Formula, Symmetry, Case, experiment, Theory, Remark, Result
Pt2Ru2GeSi3, "Pm, #6", -, -, MACE-MPA-0 (machine-learned potential), -, formation energy -0.6 eV/atom
tetragonal PTO, -, +3.6% strain applied along the [001] axis, unstrained PbTiO3 (P4mm): volume = 12.63 Å³/atom (diffraction), DFT-PBE, -, volume 14 Å³/atom
HfSiO4, Cmmm, +1.5% shear strain between [010] and [100], -, DFT-PBEsol, -, mean distance to the nearest neighbour 1.848 Å; shortest distance from Si to its first shell of neighbours 1.768 Å; longest distance from Si to its first shell of neighbours 1.877 Å
dicobalt boride (Co2B), "I4/mcm, #140", (001)-plane biaxial strain: +1.5%, "Co2B (I4/mcm): net moment = 0.54 μB/atom (at a low temperature, by magnetometry, on a single crystal)", DFT-PBE, doubtful, magnetic moment 0.7 μB/atom
VMoC, P3m1, -0.5% biaxial strain in the (11-20) plane, -, DFT-r2SCAN, -, volume 12 Å³/atom
Pb2TiSnO6, "Amm2, #38", -, -, DFT-PBEsol, -, volume 13 Å³/atom
In2GaAs3, "Imm2, #44", -, -, SevenNet-0 (machine-learned potential), without LO-TO splitting, highest zone-center phonon 213 cm-1
TiMoSe4, "P2/m, #10", -, -, PET-MAD-S 1.6 (machine-learned potential), doubtful: it includes the strain energy of another functional's geometry, formation energy -0.9 eV/atom